Calculated properties

compound, symmetry, case, method, magnetic moment per atom [Bohr magnetons per atom], experiment
CrSb2, Pnn2, "-3.6% uniaxial strain along [010], other dimensions held", GGA-PBE, 0.00, unstrained CrSb2 (I4/mcm): saturation moment per atom 0.4 μB (saturation moment)
CdFeBr₄, -, two-dimensional crystal, HSE, 0.67, -
MnFe₂Ni₃, #51, -1.5% uniaxial strain along [001], GGA-PBE, 1.73, -
Ba3Ir2CoO9, P63/mmc, -, PBE+U, 0.00, -